According to MACE-MPA-0 (machine-learned potential), LiLuC2O6 [R-3] has an average volume per atom of 10.7 Å³/atom.
At the PET-OMat-S (machine-learned potential) level, Zr6NiInGa [P-6] shows an average volume per atom of 20.8 Å³/atom.
According to PBEsol, AlAg2SrGe [C2] has an average volume per atom of 21.1 Å³/atom.
At the HSE06 level, BiCu2LaO2Te2 [P4mm] shows an average volume per atom of 20.0 Å³/atom.
According to WC, GeC [R-3m] has an average volume per atom of 12.3 Å³/atom.
According to HSE06, La3Y3InGa2Ge3 [C2] (+3% biaxial strain in the (001) plane) has an average volume per atom of 27.4 Å³/atom.
According to r2SCAN, Cd2MgS3 [I-4m2] ([001] axis strained uniaxially by +1.5%) has an average volume per atom of 24.5 Å³/atom.
According to r2SCAN+SOC, Au5ZrSb [P4/mmm] has an average volume per atom of 20.3 Å³/atom.
According to PBEsol0, Sr3Hf2PbO9 [P-3m1] has an average volume per atom of 13.9 Å³/atom.
According to r2SCAN+rVV10, CsClF6 [R-3m] ([11-20] axis strained uniaxially by +1%) has an average volume per atom of 17.0 Å³/atom.
According to PBEsol, ordered Cs1.25K0.75S0.5Se0.5 [Cm] has an average volume per atom of 41.6 Å³/atom.
According to HISS+SOC, AgLiPtSb [F-43m] has an average volume per atom of 16.8 Å³/atom.
According to PBEsol, Ga3AsBi2 [I-4m2] has an average volume per atom of 28.5 Å³/atom.
At the r2SCAN+SOC level, Mo5Sc [C2/m] shows an average volume per atom of 16.2 Å³/atom.
According to LDA, Ni2RuW [I4/mmm] has an average volume per atom of 12.1 Å³/atom.
At the MS0 level, Al2PbSi2O8 [P-3] shows an average volume per atom of 13.9 Å³/atom.
According to HSE06, Ta2BaK2O7 [I4/mmm] has an average volume per atom of 14.7 Å³/atom.
According to r2SCAN, Nb2ScSi2 [P4/mbm] has an average volume per atom of 16.4 Å³/atom.
At the PBEsol level, RbGe2N2I3 [Pmmn] shows an average volume per atom of 26.6 Å³/atom.
At the PBEsol level, CdBaH2O2At2 [Cm] shows an average volume per atom of 24.4 Å³/atom.
At the vdW-DF3-opt1 level, PdYGe2 [R-3m] shows an average volume per atom of 18.8 Å³/atom.
At the PET-MAD-S 1.6 (machine-learned potential) level, Bi2Se3 [P21/m] shows an average volume per atom of 32.0 Å³/atom. Measurements on Bi2Se3 (R-3m) find a volume of 28.38 Å³/atom (diffraction).
At the rev-vdW-DF2 level, TiAuZnAl [F-43m] shows an average volume per atom of 16.0 Å³/atom.
According to PBEsol, PdPtNiHf [Pmmm] has an average volume per atom of 14.7 Å³/atom.